MN15 predicts that Cu2CdGeTe4 [I-42m] (on the lattice of Cu2ZnGeTe4) has a calculated smallest direct gap of 2.152 eV.
Experimentally, Cd0.5Zn0.5S0.5Se0.5 (wurtzite, P63mc) has a band gap of 2.43 eV (film, 300 K, optical transmission). HSE06 gives CdSSeZn [P-4m2, tetragonal] a calculated smallest direct gap of 2.074 eV.
HSE06 gives Al<sub>2</sub>Ga<sub>3</sub>P<sub>2</sub>Sb<sub>3</sub> [R3m, rhombohedral] (remark: doubtful) a calculated smallest direct gap of 0.242 eV.
HSE06 predicts that In3Al4P4As3 [R3m] has a calculated smallest direct gap of 1.708 eV.
HSE12s predicts that AlBCu<sub>2</sub>Se<sub>4</sub> [I-4, tetragonal] has a calculated smallest direct gap of 2.786 eV.
GLLB-SC predicts that beryllium monosulfide (BeS) [P-3m1, trigonal] (-3% (0001) biaxial strain, out-of-plane dimension fixed) has a calculated smallest direct gap of 6.763 eV.
Experiment gives unstrained CdS (P63mc) a band gap of 2.58 eV (at 1.3 K). mBJ gives rock-salt cadmium monosulfide [Fm-3m, cubic] (ε_[110] = -0.5%, uniaxial) a calculated smallest direct gap of 3.068 eV.
HSE06 predicts that CsCaH2F [P4/mmm] has a calculated smallest direct gap of 4.208 eV and a hole mass (harmonic mean over directions) of 0.740 m_e.